DFT results

HSE06+D3(BJ) gives C6H20Cl2N2O10 (C2/c) (at 6 GPa) a calculated band-gap energy of 8.16 eV.

PBEsol gives Tl2ScYSe4 (P-1) (P2/m ordering) an atomic volume of 26.3 Å3/atom.

r2SCAN gives Zr6CSb (R-3) an electronic density of states near the Fermi level (within about 0.2 eV) of 0.525 states/eV per atom.

r2SCAN predicts that Al4CN2O (I-42m) has a calculated Eg (direct) of 3.020 eV.

WC gives YLa3Cd2O8 (Amm2) (remark: doubtful: it includes the strain energy of another functional's geometry) a formation energy per atom of -2.63 eV atom⁻¹.

HSE06 gives Zr3Pt2NiGe3 (P3m1) an atomic volume of 18.5 Å3/atom.

r2SCAN predicts that PdTi (P4/nmm) (constrained to the TiAu lattice) has an avg. NN distance rNN of 2.659 Å and a mean bond length between the Pd site and its 14 nearest neighbours of 2.986 Å.

DD-RSH-CAM gives Sn3Si2GeN8 (Cm) (external pressure of 2.5 GPa) a calculated band-gap energy of 2.83 eV.

HISS+SOC gives Cr3B4 (Immm) an electronic density of states near the Fermi level (within about 0.2 eV) of 0.299 states/eV per atom.

PBEsol predicts that Al5Fe6Mn (Cmmm) (remark: doubtful) has a magnetic moment per atom of 0.38 Bohr magnetons per atom.

PBEsol gives AlNi8 (I4/mmm) a C13 of 178.6 GPa, a C33 of 297.4 GPa, a C44 of 142.9 GPa, a largest local magnetic moment (spin contribution) of 0.413 μB, a Poisson's ratio (Voigt–Reuss–Hill average) of 0.301 and a polycrystalline longitudinal sound velocity of 6.381 km/s.

r2SCAN predicts that Hf2NbB6 (P6/mmm) has an electronic density of states near the Fermi level (within about 0.2 eV) of 0.198 states/eV per atom, a Voigt–Reuss–Hill shear modulus of 233.3 GPa, a polycrystalline Young's modulus (Hill) of 544.6 GPa, a C11 of 612.0 GPa, a C12 of 84.04 GPa and a C13 of 158.2 GPa.

PBEsol predicts that WSrBa2O6 (C2/m) (+2.25% (010) biaxial strain) has an atomic volume of 16.0 Å3/atom.

HSE06 predicts that TiCdO3 (I4/mcm) has a calculated Eg (direct) of 3.276 eV. Measurements on TiCdO3 (Pnma) find a band gap of 2.8 eV (powder, diffuse reflectance).

HSE06 gives K2AlGaSe4 (P1) a calculated band-gap energy of 3.54 eV.

PBEsol predicts that rock salt GeTe (external pressure of 2 GPa) (remark: doubtful: the gap is so narrow that the bands may be crossed or inverted) has a calculated band-gap energy of 0.07 eV. When GeTe (amorphous) at ambient pressure is measured, the optical gap is 0.7 eV (amorphous).

PBEsol predicts that CrMn2ZnO6 (R3) (+1.5% (0001) biaxial strain) has a magnetic moment per atom of 0.40 Bohr magnetons per atom.

r2SCAN gives Co3CrS4 (P-43m) (under biaxial strain of +2% in the (001) plane, other dimensions fixed) an avg. NN distance rNN of 2.170 Å, a shortest Co nearest-neighbour distance of 2.203 Å and a longest Co bond length in the first coordination shell of 2.205 Å.

r2SCAN predicts that ZnCa3O (Pm-3m) (+1% (110) biaxial strain) has a density of 2.977 g/cm³, an avg. NN distance rNN of 2.605 Å, a shortest O nearest-neighbour distance of 2.407 Å, a longest O bond length in the first coordination shell of 2.426 Å and an εzz (z normal to the (110) plane) of -0.545 %.

r2SCAN predicts that AlAgYLa (P4mm) has a unit cell dimension a of 3.625 Å, a cell parameter along the c axis of 7.787 Å, a density of 5.885 g/cm³ and an avg. NN distance rNN of 3.134 Å.

HSE12s gives Ta3N5 (Cmcm) (+1.5% uniaxial strain along [001]) a calculated Eg (direct) of 2.524 eV.

r2SCAN gives NaLa2TaO6 (P21/c) (+4.5% shear strain between [010] and [001]) (remark: doubtful) a conduction-band effective mass of 1.86 mₑ.

HISS predicts that BiGd4SbN4 (P4/mmm) (constrained to the Gd4BiSbO4 lattice) has an electronic density of states near the Fermi level (within about 0.2 eV) of 0.315 states/eV per atom, a degree of spin polarisation around EF of 65.28 % and a largest local magnetic moment (spin contribution) of 6.915 μB.

PBEsol+SOC predicts that MnCr6Ga6 (Immm) has a calculated band-gap energy of 0.00 eV.

PBEsol predicts that CuPt5 (P-62m) (sheared by +3.6% between the [0001] and [1-100] axes) has an electronic density of states near the Fermi level (within about 0.2 eV) of 1.589 states/eV per atom, a total energy per atom referenced to zero strain of 2.635 meV/atom and a shear stress of 1.575 GPa.

r2SCAN predicts that CdSr2SeO6 (Fm-3m) has a bulk elastic modulus of 140 GPa.

PBEsol predicts that BaCrSe3 (Pm-3m) (remark: not the ground state) has a bulk elastic modulus of 62 GPa.

MACE-MPA-0 (machine-learned potential) predicts that IrZnLa2O6 (P21/c) (external pressure of 7.5 GPa) has an atomic volume of 12.4 Å3/atom.

EAM (force field) gives AgTi (Pm-3m) a total energy with respect to the P4/mmm structure of 50.08 meV/atom.

MACE-MPA-0 (machine-learned potential) gives La2RbKO4 (P-6m2) a lowest ω_opt(Γ) (< 0 if imaginary) of 36.27 cm^-1.

PET-OMat-S (machine-learned potential) predicts that PbHf3 (Pm-3n) has a formation energy per atom of 0.01 eV atom⁻¹.

PBEsol gives CdAg2GeS3Se (Cm) a formation energy per atom of -0.32 eV atom⁻¹.